Simulation summary

monoclinic Cs2PdHg2Cl8 (C2/m, No. 12)
functional: WC
cell volume per atom: 26.5 Å3/atom

orthorhombic CaIrPb2 (Cmcm, No. 63), +2% equibiaxial strain in (001)
functional: r2SCAN
maximum distance from Ir to its first-shell neighbors: 3.359 Å
strain perpendicular to the (001) plane: -2.652 %

trigonal Hf2Ti2SSe7 (P3m1, No. 156)
functional: HSE06
remark: doubtful: it includes the strain energy of another functional's geometry
enthalpy of formation: -1.42 eV/atom

rhombohedral lithium gallium oxide (LiGaO2) (R-3m, No. 166)
functional: DD-r2SCANH
calculated bandgap energy: 5.69 eV
experiment: LiGaO2 (Pna21): band gap = 5.2 eV

rhombohedral HfTeHI (R3m, No. 160)
functional: r2SCAN+D3(BJ)
reciprocal of the direction-averaged inverse hole effective mass: 0.604 m₀

Ta2Ga (I4/mmm), on the lattice of Ta2Cd
functional: HSE06
calculated bandgap energy: 0.00 eV

CuAu-ordered InGaSb2 (P-4m2)
functional: r2SCAN
B0: 47 GPa

rhombohedral CdZnSSe (R3m, No. 160)
functional: HSE06@PBE
calculated bandgap energy: 2.13 eV
experiment: Cd0.5Zn0.5S0.5Se0.5 (wurtzite, P63mc): band gap = 2.43 eV (film, 300 K, optical transmission)

tetragonal InSnBi (I4mm, No. 107)
functional: LDA
DOS within ~0.2 eV of EF: 0.549 states/eV per atom
mean carrier speed at the Fermi energy: 10.08 10⁵ m/s

trigonal La3BiSe2 (P-3m1, No. 164), P = 1.5 GPa
functional: vdW-DF2
cell volume per atom: 33.0 Å3/atom

orthorhombic C8H4Cr2O8P2 (Cmce, No. 64)
functional: rVV10
remark: doubtful
reciprocal of the direction-averaged inverse hole effective mass: 5.386 m₀

hexagonal AuNiSn (P-62m, No. 189), ε_biax = +1.6% in the (11-20) plane, all other strains zero
functional: r2SCAN
DOS within ~0.2 eV of EF: 0.584 states/eV per atom
E(ε) − E(0): 6.082 meV per atom
⟨σ∥⟩ (tension positive): 3.411 GPa

monoclinic RbKCu4Cl4I2 (Pm, No. 6), +1.5% equibiaxial strain in (100)
functional: r2SCAN
average electron effective mass: 0.40 m₀

tetragonal Na2H4ScO4Cl (P4/nmm, No. 129)
functional: GW (G0W0 from r2SCAN)
calculated bandgap energy: 7.19 eV

rhombohedral Tl3AsS3 (R3m, No. 160), -0.8% equibiaxial strain in (0001)
functional: HSE06@PBE
calculated min. direct gap: 1.274 eV

hexagonal zirconium monosulfide (ZrS) (P6_3/mmc, No. 194)
functional: GFN1-xTB (tight binding)
remark: doubtful: it relaxed to a cell whose proportions differ from the given one's by over 8%
DOS within ~0.2 eV of EF: 4.208 states/eV per atom
mean carrier speed at the Fermi energy: 0.639 10⁵ m/s
polycrystalline shear modulus in the Voigt-Reuss-Hill approximation: 15.84 GPa
modulus of elasticity (Hill average): 43.14 GPa
relative total energy (P4/nmm phase taken as zero): -27.47 meV per atom
νH: 0.362

La2C2N4ClF (Pm)
functional: PBEsol
cell volume per atom: 14.9 Å3/atom

VFe2Al (P4/mmm)
functional: HSE06
lowest ω_opt(Γ) (< 0 if imaginary): 229.5 1/cm

CaRuPtSi2 (I-4m2)
functional: HSE06
DOS within ~0.2 eV of EF: 0.227 states/eV per atom

Sc2IrNi2Pt (C2/c)
functional: PET-OMat-S (machine-learned potential)
enthalpy of formation: -0.75 eV/atom

orthorhombic Ga5Al3Bi8 (Amm2, No. 38)
functional: optPBE-vdW
calculated bandgap energy: 0.00 eV

RbAgC2 (P42/mmc)
functional: HSE12s
remark: doubtful
reciprocal of the direction-averaged inverse hole effective mass: 1.306 m₀

orthorhombic CrCu2 (Pnma, No. 62)
functional: TM
remark: not the ground state; doubtful: it includes the strain energy of another functional's geometry
enthalpy of formation: 0.36 eV/atom

trigonal TiVMo2N4 (P3m1, No. 156)
functional: PET-MAD-S 1.6 (machine-learned potential)
cell volume per atom: 9.6 Å3/atom

hexagonal Fe4PtNi (P6/mmm, No. 191), -2% equibiaxial strain in (0001)
functional: PBEsol
cell volume per atom: 11.1 Å3/atom

Sc3Fe2Ru6Ni (R-3m)
functional: PBEsol
mass per unit volume: 8.444 g/cm³
nearest-neighbor distance averaged over all atoms: 2.579 Å
lattice parameter a: 5.038 Å
length of lattice vector c: 24.47 Å
average distance from the Ru site to its 7 nearest neighbors: 2.512 Å

monoclinic C18H12N2S2 (C2, No. 5)
functional: HSEsol
average electron effective mass: 2.63 m₀

rock-salt CdS (Fm-3m), at 7.5 GPa
functional: r2SCAN
calculated bandgap energy: 0.72 eV
experiment: CdS (P63mc) at ambient pressure: band gap = 2.5 eV

LaGa2 (P6/mmm), -2% uniaxial strain along [1-100]
functional: PBEsol
remark: without LO-TO splitting
maximum zone-center phonon frequency (no LO-TO splitting): 258 1/cm

D023 MnPd3 (I4/mmm)
functional: PBEsol
remark: not the ground state
net magnetic moment μ: 1.14 μB per atom

monoclinic strontium superoxide (SrO4) (P2/m, No. 10)
functional: PBEsol
polycrystalline shear modulus in the Voigt-Reuss-Hill approximation: 13.94 GPa
modulus of elasticity (Hill average): 37.67 GPa
νH: 0.351
polycrystalline longitudinal sound velocity: 4.201 km/s
polycrystalline shear wave velocity: 2.012 km/s
Debye temperature from elastic wave velocities: 275.5 K

Al4InGaP4As2 (Cm)
functional: MACE-MPA-0 (machine-learned potential)
cell volume per atom: 22.5 Å3/atom